Computed values

Hg5Ag3Sc2Y2 in P1
functional: GAM
remark: doubtful: it includes the strain energy of another functional's geometry
alloy formation enthalpy from the C2/m parent compounds YScAg4 and YScHg4: 17.36 meV per atom

BaGe2 in P6/mmm
functional: r2SCAN
cell volume per atom: 28.3 Å³ per atom
expt.: BaGe2 (I41/amd): volume 27.76 Å³/atom (diffraction)

ZnCdMgTe3, (010) slab, about 9 Å thick, orientation given in the ordered crystal's axes, with selenium in place of the outermost tellurium
functional: HSE06
calculated energy band gap: 2.50 eV

AlMoSr4O8 in Cmmm
functional: r2SCAN
density of states N(E) averaged over approximately EF ± 0.4 eV: 0.170 states/eV per atom
electron spin polarization in an energy window around EF: 94.93 %

GaZn3Ca2Ge4 in C222, Bi_Ge (site 1 of 3), on 1 of 12 sublattice sites
functional: LDA
density of states N(E) averaged over approximately EF ± 0.4 eV: 0.247 states/eV per atom

Hf4SeS in P-6m2, Mo substituting for Hf (3-fold site), 1 in 16
functional: MS1
density of states N(E) averaged over approximately EF ± 0.4 eV: 0.529 states/eV per atom

RbCaCO3F in P-6m2, (11-20) surface, 12.8 Å film
functional: r2SCAN+D3(BJ)-ATM
electron affinity (EA): 1.17 eV

IrBaGe in P213
functional: LDA
density of states N(E) averaged over approximately EF ± 0.4 eV: 0.631 states/eV per atom

AuRu2Y3 in P4/mmm, (110)-oriented surface, film thickness 7.2 Å
functional: PBEsol
density of states N(E) averaged over approximately EF ± 0.2 eV: 1.071 states/eV per atom

Fe3Ge in Fm-3m, Sn_Fe (next to 4 Fe and 4 Ge), on 1 of 24 sublattice sites
functional: r2SCAN+rVV10
remark: doubtful: it includes the strain energy of another functional's geometry
substitutional energy: 1.71 eV

Ni2CoTiSi2 in P21/m, neutral V_Ni (4-fold site), 24 atoms/cell
functional: HSE06
density of states N(E) averaged over approximately EF ± 0.4 eV: 0.403 states/eV per atom

CrW, (001) slab, ~13 Å slab cut parallel to the {110} planes of the cubic parent structure
functional: r2SCAN
density of states N(E) averaged over approximately EF ± 0.2 eV: 0.729 states/eV per atom

Al8Y3Ca in R3m
functional: mBEEF
density of states N(E) averaged over approximately EF ± 0.4 eV: 0.488 states/eV per atom

α2-trititanium aluminide, (10-11)-oriented surface, film thickness 6.7 Å
functional: r2SCAN+D3(BJ)-ATM
E_surf: 2.48 J/m2

AgAuTa, (110) slab, thickness: approx. 8 Å
functional: MS-PBEl
density of states N(E) averaged over approximately EF ± 0.2 eV: 0.646 states/eV per atom

hexagonal vanadium disilicide
functional: r2SCAN+rVV10
remark: doubtful: it includes the strain energy of another functional's geometry
formation enthalpy: -0.49 eV per atom
expt.: formation enthalpy -122 kJ/mol, or -0.422 eV/atom (298 K, Knudsen effusion mass spectrometry)

CuNiCo2 in I-4m2
functional: HSE12s
calculated energy band gap: 0.00 eV

Ga4TeS3 in P3m1, neutral V_Ga (site 1 of 4), 32-atom host supercell, chemical potentials taken from the elemental phases
functional: r2SCAN+D3(BJ)-ATM
defect formation energy: 3.11 eV

AlIn2N3 in I-4m2
functional: PBEsol
calculated minimum direct energy gap: 0.485 eV

SrLi2Na2P2 in R-3m, (11-20)-oriented surface, film thickness 8.8 Å
functional: r2SCAN
ionization potential (IP): 3.58 eV

Bi2Mg2RbCs in P4mm, neutral V_Rb, 24-atom host supercell, chemical potentials taken from the elemental phases
functional: HSE06
remark: doubtful: it includes the strain energy of another functional's geometry
defect formation energy: 1.77 eV

AgAuCaSr, (110) slab, thickness: approx. 8 Å
functional: PBEsol
unit-cell edge length a: 5.235 Å
b: 7.403 Å
mean nearest-neighbour (NN) spacing: 3.091 Å
vertical distance between the top and bottom atoms: 5.517 Å

Sr2CuP2O8 in C2/m, (001) surface, 18.8 Å film
functional: HISS
remark: not the ground state
maximum spin magnetic moment on a single atom: 0.799 μ_B

HfLa3Sb5 in P63/mcm, Y_La, on 1 of 12 sublattice sites
functional: r2SCAN
density of states N(E) averaged over approximately EF ± 0.4 eV: 0.284 states/eV per atom